DFT results

| crystal | space group | case | observed | functional | remark | result |
|---|---|---|---|---|---|---|
| AgLi2LaP2 | P-3m1 | on the lattice of NaLi2LaP2 | - | SCAN0 | - | computed minimum direct band gap 1.851 eV |
| orthorhombic AgCNS | #58 | - | - | DD-RSH-CAM | - | computed minimum direct band gap 4.965 eV |
| hexagonal CaLiP | #187 | using the LiSrP cell parameters | - | HSE | - | computed minimum direct band gap 1.865 eV |
| AlGaTe3 | Cc | +2% biaxial strain in the (100) plane | - | HSE12s | - | computed minimum direct band gap 1.368 eV; energy relative to the unstrained structure 4.179 meV atom⁻¹; mean in-plane normal stress in the tension-positive convention 0.973 GPa |
| tetragonal As4CdGa2Sn | #121 | - | - | HSE | - | computed minimum direct band gap 0.550 eV |
| MgBeCd4Se2Te4 | C2 | +1% uniaxial strain along [010] | - | HSE | - | computed minimum direct band gap 1.740 eV |
| tetragonal ordered Si0.125Ge0.875 | #115 | uniaxial strain ε = -2% along [110] | - | GGA-PBEsol | doubtful: the gap is so narrow that the bands may be crossed or inverted | computed minimum direct band gap 0.264 eV |
| β-N4Si3 | #176 | - | N4Si3 (cubic spinel, Fd-3m): band gap 4.8 eV (powder, soft X-ray absorption and emission spectroscopy) | r2SCANh | - | computed minimum direct band gap 6.000 eV |
| NaAgTe | P63/mmc | - | - | HSE | - | computed minimum direct band gap 1.065 eV |
| SiP | R-3m | - | SiP (Cmc21): band gap 1.71 eV | HSE12s | - | computed minimum direct band gap 2.703 eV |
| rhombohedral AlAsSeZn | #160 | biaxially strained by -1.5% in the (0001) plane | - | GW (G₀W₀@r2SCAN) | - | computed minimum direct band gap 2.723 eV |
| K4ZnSb2 | R-3m | - | - | GGA-PBEsol | - | computed minimum direct band gap 0.963 eV |